According to SevenNet-l3i5 (machine-learned potential), Pb₂Sc₂Te₅ (Cm) has an isotropic shear modulus μ (Hill approximation) of 14.95 GPa, an E_VRH of 38.27 GPa, a Hill-averaged Poisson ratio of 0.280, a longitudinal acoustic velocity (polycrystalline average) of 2.795 km/s, a speed of sound (shear waves, polycrystal) of 1.545 km/s and a Debye characteristic temperature from elastic data of 158.8 K.
At the PET-OMat-S (machine-learned potential) level, SmLaRh2Ni2 (Imm2) shows an isotropic shear modulus μ (Hill approximation) of 39.29 GPa and an E_VRH of 106.0 GPa.
At the PET-OMat-S (machine-learned potential) level, YHfCo₁₁ (Imm2) shows an isotropic shear modulus μ (Hill approximation) of 63.14 GPa and an E_VRH of 166.3 GPa.
According to PET-OMat-S (machine-learned potential), HfTaNb₂N₄ (C2/m) has an isotropic shear modulus μ (Hill approximation) of 111.6 GPa, an E_VRH of 294.6 GPa, a Hill-averaged Poisson ratio of 0.320, a longitudinal acoustic velocity (polycrystalline average) of 6.155 km/s, a speed of sound (shear waves, polycrystal) of 3.165 km/s and a Debye characteristic temperature from elastic data of 471.6 K.
At the DFT (LDA) level, SnSi (Pmma) shows an isotropic shear modulus μ (Hill approximation) of 39.69 GPa and an E_VRH of 98.95 GPa.
At the PET-OMAD-S (machine-learned potential) level, PbHg₂SSe₂ (P-3m1) shows an isotropic shear modulus μ (Hill approximation) of 16.43 GPa, an E_VRH of 45.41 GPa, a C11 of 85.07 GPa, a C12 of 54.78 GPa, a C13 of 52.15 GPa and a C33 of 86.38 GPa.
At the MACE-MPA-0 (machine-learned potential) level, magnesium silicon nitride (R3m) (keeping the MgGeN₂ lattice) shows an isotropic shear modulus μ (Hill approximation) of 48.69 GPa, an E_VRH of 122.7 GPa, a C11 of 145.9 GPa, a C12 of 75.69 GPa, a C13 of 26.83 GPa and a C33 of 218.7 GPa. When unstrained MgSiN2 (Pna21) is measured, the shear modulus is 113 GPa (powder) and the Young's modulus is 281 GPa (powder).
According to PET-OMAD-S (machine-learned potential), ordered Hf₀.₆Zr₀.₄N (Immm) has an isotropic shear modulus μ (Hill approximation) of 148.0 GPa, an E_VRH of 372.7 GPa, a Hill-averaged Poisson ratio of 0.259, a longitudinal acoustic velocity (polycrystalline average) of 6.333 km/s, a speed of sound (shear waves, polycrystal) of 3.612 km/s and a Debye characteristic temperature from elastic data of 529.0 K.
According to PET-OMat-S (machine-learned potential), ordered Sn₀.₅Ge₀.₂₅Si₀.₂₅ (Pmm2) has an isotropic shear modulus μ (Hill approximation) of 28.53 GPa and an E_VRH of 71.48 GPa.
At the MACE-MPA-0 (machine-learned potential) level, Cs₂AgInF₆ (Fm-3m) (keeping the Cs₂NaInF₆ lattice) shows an isotropic shear modulus μ (Hill approximation) of 15.58 GPa, an E_VRH of 42.73 GPa, a C11 of 78.60 GPa, a C12 of 43.58 GPa, a C44 of 14.41 GPa and a Hill-averaged Poisson ratio of 0.371.
At the MACE-MPA-0 (machine-learned potential) level, ScTaGa₂ (Pmmm) shows an isotropic shear modulus μ (Hill approximation) of 60.04 GPa, an E_VRH of 154.7 GPa, a Hill-averaged Poisson ratio of 0.289, a longitudinal acoustic velocity (polycrystalline average) of 4.793 km/s, a speed of sound (shear waves, polycrystal) of 2.613 km/s and a Debye characteristic temperature from elastic data of 335.8 K.
According to PET-OMat-S (machine-learned potential), ordered InP₀.₅As₀.₂₅Sb₀.₂₅ (R3m) has an isotropic shear modulus μ (Hill approximation) of 24.79 GPa, an E_VRH of 63.21 GPa, a C11 of 81.02 GPa, a C12 of 29.21 GPa, a C13 of 26.76 GPa and a C33 of 93.99 GPa.